Computed values

formula; symmetry; method; remark; atomic volume [A^3/atom]; experiment
monoclinic Hf3ZrNi4Ga2Sb2; C2, monoclinic; hybrid DFT (HSE06); -; 17.6; -
orthorhombic Hf5Ru6Sn; Immm, orthorhombic; DFT-PBEsol; -; 16.5; -
hexagonal Hf5TiTe6; P-62m, hexagonal; PET-OMat-S (machine-learned potential); -; 23.3; -
Zn2NI; Pnma; PET-OMat-S (machine-learned potential); -; 20.4; -
Cs3RbAu2P2; Pm; PET-MAD-S 1.6 (machine-learned potential); -; 34.2; -
monoclinic Ba2CaAlGaP4; Cm, monoclinic; hybrid DFT (HSE06); -; 25.0; -
rhombohedral indium sesquitelluride (In2Te3); R-3c, rhombohedral; DFT-PBEsol; -; 32.0; In2Te3 (F-43m): volume 35.18 Å³/atom (diffraction)
monoclinic ZrSnPtSe4S2; Cm, monoclinic; rev-vdW-DF2; -; 23.4; -
orthorhombic Al6P2As3Sb; Pmm2, orthorhombic; DFT-PBEsol; -; 23.0; -
orthorhombic TaNbSbO7F; Amm2, orthorhombic; SevenNet-0+D3(BJ) (machine-learned potential); -; 12.4; -
cubic TiCu5; F-43m, cubic; DFT (r2SCAN); -; 12.5; -
FePd2Pt2; Cm; hybrid DFT (HSE06); -; 14.8; -
Ni3Al2; Fdd2; r2SCAN+rVV10; -; 11.5; -
orthorhombic Nb4N3; Fmmm, orthorhombic; hybrid DFT (HSE06); -; 11.7; -
rhombohedral Lu2C3N6; R32, rhombohedral; DFT-PBEsol; -; 15.1; volume 15.16 Å³/atom (293 K, diffraction)
tetragonal RuAl3; P4_2/mnm, tetragonal; DFT-PBEsol; -; 17.2; -
ZrNbCo4; F-43m; PET-OMat-S (machine-learned potential); -; 13.2; -
orthorhombic CdZn3SeS2Te; Imm2, orthorhombic; Stillinger-Weber (force field); -; 24.0; -
orthorhombic Ti4Hf2Ir4Co2Al3Ga; Fmm2, orthorhombic; hybrid DFT (HSE06); -; 14.7; -
Ca5Ga2N4; Cmce; DFT-PBEsol; -; 17.1; -
Mn3CrAl4B4; Cm; DFT-PBEsol; -; 11.0; -
Cd3TeSe2; C2; bond-order (force field); doubtful: it relaxed to a cell whose proportions differ from the given one's by over 8%; 26.4; -
tetragonal PtIn2; I4/mcm, tetragonal; DFT (r2SCAN); -; 20.4; PtIn2 (Fm-3m): volume 21.37 Å³/atom (diffraction)
orthorhombic HfNiGe2; Pmn2_1, orthorhombic; DFT-PBEsol; -; 15.6; -
orthorhombic In2TeMoO8; Cmmm, orthorhombic; MACE-MPA-0 (machine-learned potential); -; 12.9; -
Sc2InAlN4; P4/mmm; MACE-MPA-0+D3(BJ) (machine-learned potential); -; 11.0; -
orthorhombic AgAu2Ge; Cmcm, orthorhombic; DFT-PBEsol; -; 17.1; -
monoclinic Co7Ga3; C2/m, monoclinic; DFT-PBEsol; -; 11.1; -
SnGe2SSe5; Cm; r2SCAN+D3(BJ); -; 23.6; -
LiGeBiTe3; P3m1; PET-OMat-S (machine-learned potential); -; 29.4; -
tetragonal YCr2CoC; P4/mmm, tetragonal; DFT-PBEsol; -; 12.5; -
cubic Y3ScRh4Te4; P-43m, cubic; DFT (r2SCAN); -; 22.4; -